Calculated properties

formula  space group  system  method  remark  result  experiment
RuNiPtSi6  Imm2  -  PET-OMat-S (machine-learned potential)  -  shear modulus (Hill average) 34.74 GPa; Young's modulus (Hill average) 96.83 GPa  -
tetragonal TiBaO3  -  at p = 8 GPa  rigid-ion Morse (force field)  without LO-TO splitting  highest zone-center phonon 684 cm⁻¹  TiBaO3 (P4mm) at ambient pressure: highest zone-centre phonon 515 cm⁻¹ (single crystal, Raman)